Computed values

compound, symmetry, case, method, remark, result, measured
Sr2CoGe2O7, P-421m, "neutral O vacancy (next to 1 Co and 1 Ge), 48-atom cell", PBEsol, doubtful, calculated largest gap near EF 0.254 eV, -
ordered Sc₀.₆₂₅Al₀.₃₇₅N, R3̄m, "arsenic incorporated on the nitrogen sublattice (site 3 of 4), 3.12% As-doped", HISS, -, calculated largest gap near EF 1.167 eV; calculated E_LUMO − E_HOMO 1.167 eV, -
Ge₆SSeTe₄, Pm, "neutral interstitial selenium, 24-site supercell", HSE06, -, calculated largest gap near EF 0.204 eV; calculated E_LUMO − E_HOMO 0.204 eV, -
Ca2NH, Fd-3m, -, r²SCAN+D3(BJ), -, calculated largest gap near EF 1.913 eV; calculated E_LUMO − E_HOMO 1.913 eV, -
ZnMgGe₃O₈, Cm, -, PBE0, -, calculated largest gap near EF 5.537 eV; calculated E_LUMO − E_HOMO 5.537 eV, -
ordered PbS₀.₂₅Se₀.₇₅, P4/mmm, "neutral interstitial selenium, 32-site supercell", mBJ, -, calculated largest gap near EF 0.893 eV; calculated E_LUMO − E_HOMO 0.893 eV, -
WCu₂O₄, P1̄, -, DD-r²SCANH, -, calculated largest gap near EF 2.427 eV; calculated E_LUMO − E_HOMO 2.427 eV, "WCu2O4 (P1): band gap = 1.97 eV (powder, diffuse reflectance)"
ordered ZnS₀.₂₅Te₀.₇₅, Cm, "aluminum incorporated on the zinc sublattice (site 4 of 4), 12.5% Al-doped", r²SCAN, -, calculated largest gap near EF 1.222 eV; calculated E_LUMO − E_HOMO 0.000 eV, -
Cu2CdSnTe4, I-42m, "Ti substituting for Cd, 1 in 4", HSE06, -, calculated largest gap near EF 0.238 eV; calculated E_LUMO − E_HOMO 0.000 eV, -
SnRbSe₂S, P1̄, "tellurium incorporated on the sulfur sublattice, 25% Te-doped", LDA, -, calculated largest gap near EF 1.008 eV; calculated E_LUMO − E_HOMO 1.008 eV, -
Ni₄Ti₃As₄, I4̄2m, "germanium incorporated on the arsenic sublattice (site 2 of 2), on 1 of 12 sublattice sites", HSE06, -, calculated largest gap near EF 0.911 eV; calculated E_LUMO − E_HOMO 0.000 eV, -
Cd₂KF₅, Immm, -, DD-PBE0, -, calculated largest gap near EF 8.132 eV; calculated E_LUMO − E_HOMO 8.132 eV, -
MgZn2O3, P21/m, -, r²SCAN0, -, calculated largest gap near EF 4.894 eV; calculated E_LUMO − E_HOMO 4.894 eV, "MgZn2O3 (alloy, P63mc): band gap = 3.99 eV (film, optical transmission)"
β2-UNa₂F₆, -, "neutral antisite uranium on the sodium sublattice, 27-site supercell", HSE06, -, calculated largest gap near EF 0.920 eV; calculated E_LUMO − E_HOMO 0.288 eV; net spin magnetisation per cell 11 μ_B; highest spin moment of any atom 2.331 μ_B, -
alpha-AgGaO2, R-3m, "Pb substituting for Ag, 1 in 7", TPSSh, "doubtful: a hybrid seldom loses a moment, so this one has probably kept a false state from its start", calculated largest gap near EF 1.773 eV; calculated E_LUMO − E_HOMO 0.000 eV; net spin magnetisation per cell 0.000 μ_B; highest spin moment of any atom 0.000 μ_B, "undoped AgGaO2 (α, delafossite, R-3m): band gap = 2.38 eV"
Ga₃PAsSb, P2₁, "tellurium incorporated on the antimony sublattice, on 1 of 8 sublattice sites", AM05, -, calculated largest gap near EF 0.298 eV; calculated E_LUMO − E_HOMO 0.000 eV, -
GeS2, Fdd2, "Sn substituting for S (site 1 of 3), 1 in 24", PBE0, -, calculated largest gap near EF 3.386 eV; calculated E_LUMO − E_HOMO 3.386 eV, "undoped GeS2 (amorphous): optical gap = 3.07 eV (298 K, Tauc gap)"
Zn₃HgCdTe₅, R3m, -, r²SCAN+rVV10, -, calculated largest gap near EF 0.795 eV; calculated E_LUMO − E_HOMO 0.795 eV, -
copper selenophosphate, Pmn2₁, "rhodium incorporated on the copper sublattice (site 1 of 2), on 1 of 12 sublattice sites", HSE06, -, calculated largest gap near EF 0.839 eV; calculated E_LUMO − E_HOMO 0.839 eV, undoped Cu3PSe4 (Pmn21): band gap = 1.35 eV (optical band gap)
CsNaSe, P4/nmm, "neutral H interstitial, 24-atom cell", DD-PBE0, -, calculated largest gap near EF 2.347 eV; calculated E_LUMO − E_HOMO 2.347 eV; net spin magnetisation per cell 1 μ_B; highest spin moment of any atom 0.324 μ_B, -
Zn₂GeSi₂O₈, C2/m, "neutral antisite silicon on the zinc sublattice, 39-site supercell", HSE06, -, calculated largest gap near EF 2.764 eV; calculated E_LUMO − E_HOMO 2.232 eV, -
scheelite-type strontium molybdate, -, "gadolinium incorporated on the strontium sublattice, on 1 of 4 sublattice sites", r²SCAN, -, calculated largest gap near EF 3.621 eV; calculated E_LUMO − E_HOMO 0.000 eV, -
thortveitite-type indium disilicate, -, "rhodium incorporated on the silicon sublattice, on 1 of 6 sublattice sites", DD-PBE0, -, calculated largest gap near EF 4.045 eV; calculated E_LUMO − E_HOMO 4.045 eV; net spin magnetisation per cell 1 μ_B; highest spin moment of any atom 0.536 μ_B, -
ordered InTe₀.₅Se₀.₅, -, 2D form, HSE12s, -, calculated largest gap near EF 1.940 eV; calculated E_LUMO − E_HOMO 1.940 eV, -
ordered Sr₀.₂Ca₀.₈O, C2/m, "phosphorus incorporated on the oxygen sublattice (next to 4 Ca and 2 Sr), on 1 of 15 sublattice sites", HISS, -, calculated largest gap near EF 1.986 eV; calculated E_LUMO − E_HOMO 1.854 eV; net spin magnetisation per cell 1 μ_B; highest spin moment of any atom 0.584 μ_B, -
MoWSSe₃, Pmm2, "antimony incorporated on the sulfur sublattice, on 1 of 8 sublattice sites", r²SCAN, -, calculated largest gap near EF 0.892 eV; calculated E_LUMO − E_HOMO 0.000 eV, -
tetragonal SrTiO3, I4/mcm, "V substituting for Sr, 1 in 8", SCAN0, doubtful, calculated largest gap near EF 2.517 eV, "SrTiO3 (perovskite, I4/mcm): band gap = 3.25 eV (single crystal, 8 K, time-gated photoluminescence)"
MoSSe, -, "chlorine incorporated on the sulfur sublattice in a sheet, on 1 of 12 sublattice sites", MVS, -, calculated largest gap near EF 1.350 eV; calculated E_LUMO − E_HOMO 0.000 eV, -
In₆Te₂Se₃S, P3m1, -, PBE0, -, calculated largest gap near EF 1.602 eV; calculated E_LUMO − E_HOMO 1.602 eV, -
NbMoVS₆, -, "neutral sulfur vacancy (next to 1 Mo and 2 Nb) in a sheet, 27-site supercell", HSE06, -, calculated largest gap near EF 0.686 eV; calculated E_LUMO − E_HOMO 0.292 eV, -
Sc₂S₂BrI, Pmm2, "tellurium incorporated on the bromine sublattice, on 1 of 4 sublattice sites", HSE06+D3(BJ), doubtful, calculated largest gap near EF 1.276 eV, -
Zn₂CdMgTe₄, R3m, "neutral tellurium vacancy (next to 3 Mg and 1 Zn), 32-site supercell", evGW@r²SCAN, -, calculated largest gap near EF 1.757 eV; calculated E_LUMO − E_HOMO 1.757 eV, -